Computed values

| Compound | Symmetry | Case | Functional | Remark | Result | lab value |
|---|---|---|---|---|---|---|
| cesium metavanadate | Pbcm, No. 57 | - | HSE06 | it relaxed far from the starting structure | computed band gap Eg 4.7 eV | optical gap 3.37 eV (powder, indirect transition, Tauc plot) |
| szomolnokite (FeSO4·H2O) | - | - | HSEsol | - | computed smallest valence-to-conduction band separation at the same k-point 4.12 eV | - |
| pyrite iron disulfide | - | geometry optimized with r2SCAN | HSE06 with spin-orbit coupling | - | computed band gap Eg 2.2 eV | - |
| ceria (CeO2) | - | - | r2SCANh | of the electrons alone, at long wavelengths | refr. index 2.48; birefringence Δn 0.000 | refractive index 2.33 (mean index) |
| barium zinc fluoride | Cmc21, No. 36 | - | revPBE+D3 | - | length of lattice vector a 4.245 angstrom; length of lattice vector b 14.883 angstrom; cell length c 5.936 angstrom | a = 4.191, b = 14.513, c = 5.836 Å (10 K, diffraction, on the paper's own axes) |
| OsSb2 | Pnnm | - | HSE06 | - | ΔHf -0.2 eV per atom | formation enthalpy -22.2 kJ/mol (powder, high-temperature direct synthesis calorimetry) |
| Sc5Ge3 | P63/mcm, No. 193 | - | RPBE | - | ΔHf -0.8 eV per atom | - |
| Fe3Al2Si3O12 | Ia-3d, No. 230 | - | AM05 | in its own antiferromagnetic order | net spin moment 0.0 μB per atom | - |
| LuCo3B2 | P6/mmm | - | MS2 | - | net spin moment 0.0 μB per atom | - |
| magnesium antimonide | P-3m1, No. 164 | r2SCAN+rVV10 optimized structure | DD-RSH-CAM | - | computed smallest valence-to-conduction band separation at the same k-point 1.83 eV | - |
| monoclinic KClO3 | P21/m | - | LDA | - | volume per atom 15 Å³/atom | volume 17.05 Å³/atom (diffraction) |
| orthorhombic lanthanum gallate | - | r2SCAN-D4 optimized structure | r2SCAN | - | high-frequency dielectric constant ε∞ 4.63 | - |
| TlSe-type thallium monosulfide | - | r2SCAN+rVV10 optimized structure | G₀W₀@r2SCAN | - | computed band gap Eg 1.3 eV | band gap 0.9 eV |
| cobalt triantimonide skutterudite | - | - | BLYP | - | shear modulus of a randomly oriented polycrystal 50.0 GPa; orientation-averaged Young's modulus 120 GPa; ν_iso 0.204; C11 148 GPa; C12 27.7 GPa; C13 27.7 GPa | shear modulus 60 GPa (skutterudite, 298 K, 99% dense), Young's modulus 148 GPa (ultrasound and nanoindentation), Poisson's ratio 0.22 |
| CsCl-type RhGa | - | - | BLYP | - | ΔHf -0.5 eV per atom | formation enthalpy -146 kJ/mol (give or take 0.024, by direct synthesis calorimetry) |
| europium | Im-3m, No. 229 | - | rev-vdW-DF2 | - | volume per atom 39 Å³/atom | - |
| CsOs2O6 | Fd-3m, No. 227 | - | HSE06 | - | ΔHf -1.1 eV per atom | - |
| rock-salt terbium nitride | - | - | r2SCAN+D4 | 4f levels left out | computed band gap Eg 0.3 eV | - |
| Sc2Co | I4/mcm, No. 140 | - | optB88-vdW | - | ΔHf -0.3 eV per atom | formation enthalpy -80.2 kJ/mol (give or take 0.02, by direct synthesis calorimetry) |
| K4Nb6O17 | Pna21 | - | r2SCAN+D3 | the highest polar mode's | zone-centre transverse optical phonon frequency 926 cm⁻¹ | - |
| hexagonal dinickel phosphide | - | - | r2SCAN0 | - | volume per atom 11 Å³/atom | volume 11.17 Å³/atom (diffraction) |
| tetragonal lanthanum dicarbide | I4/mmm, No. 139 | - | vdW-DF-cx | - | length of lattice vector a 3.897 angstrom; cell length c 6.547 angstrom | a = 3.93, c = 6.57 Å (CaC2 type) |
| zincospiroffite (Zn2Te3O8) | - | - | B3LYP | it relaxed far from the starting structure | computed smallest valence-to-conduction band separation at the same k-point 5.18 eV | - |
| pseudobrookite-type magnesium dititanate | - | - | revPBE | - | ΔHf -2.8 eV per atom | formation enthalpy -2509.3 kJ/mol (298 K, solution calorimetry) |